Crystal & Space group & System & Theory & Volume [Å3/atom] & experimental value \\
\hline
ScInN2 & P4/mmm & +1% uniaxial strain along [110] & DFT (r2SCAN) & 12.2 & - \\
Cd$_{4}$Te$_{3}$Se & Pm$\bar{3}$m, no. 221 & - & SevenNet-0 (machine-learned potential) & 27.7 & - \\
AlCu & R$\bar{3}$m, no. 166 & -0.5% isotropic strain within the (10$\bar{1}$0) plane & CHGNet 0.3.0 (machine-learned potential) & 14.0 & unstrained AlCu (C2/m): volume 14.03 Å³/atom (diffraction) \\
CsI & Fm$\bar{3}$m, no. 225 & +1.5% isotropic strain within the (001) plane & DFT (PBEsol) & 57.3 & unstrained CsI (Pm-3m): volume 47.62 Å³/atom (diffraction) \\
NbFeSb & F$\bar{4}$3m, no. 216 & [001] axis strained uniaxially by +3% & PET-OMat-S (machine-learned potential) & 18.0 & - \\
MgCo$_{16}$Al$_{12}$ & I$\bar{4}$3m, no. 217 & - & DFT (PBE) & 12.4 & - \\
Hg$_{2}$SeTe & Pmc2$_{1}$, no. 26 & - & SevenNet-0 (machine-learned potential) & 34.0 & - \\
SnGe$_{7}$ & Pmm2, no. 25 & - & DFT (r2SCAN) & 24.3 & - \\
PbGe$_{2}$C & P3m1, no. 156 & - & rev-vdW-DF2 & 20.1 & - \\
LiMgF$_{3}$ & Pm$\bar{3}$m, no. 221 & - & DFT (r2SCAN) & 9.1 & - \\
Ni$_{3}$Cu$_{3}$InBi & Pm, no. 6 & - & DFT (PBEsol) & 13.7 & - \\
Zn$_{2}$Te$_{3}$O$_{8}$ & C2/c, no. 15 & - & MACE-MPA-0 (machine-learned potential) & 15.5 & volume 14.82 Å³/atom (diffraction) \\
HfTi$_{2}$SiO$_{8}$ & Pm, no. 6 & - & MACE-MPA-0 (machine-learned potential) & 10.5 & - \\
In8P7As & Fmm2 & +2% biaxial strain in the (001) plane & GFN1-xTB (tight binding) & 27.2 & - \\
KCo$_{2}$Zn$_{9}$ & P6/mmm, no. 191 & - & DFT-LDA & 16.2 & - \\
CuBS2 & I-42d & - & PW91 & 14.3 & - \\